Computed values

formula	symmetry	system	theory	result	experiment
Rb2AgYF6	Fm-3m	-	HSE06	calculated smallest direct gap 5.075 eV; median energy of the optical transitions 16.13 eV	-
XeC2O4F2	C2/m	-	RS-DDH	calculated smallest direct gap 7.402 eV	-
monoclinic Cu2SiS3	Cc	+1.8% shear strain between [100] and [010]	r²SCAN	calculated smallest direct gap 1.611 eV	unstrained Cu2SiS3 (Cc): band gap 2.56 eV (powder)
B6P5As	Cm, monoclinic	+3.38% shear strain between [001] and [010]	GW (G₀W₀@HSE06)	calculated smallest direct gap 2.245 eV	-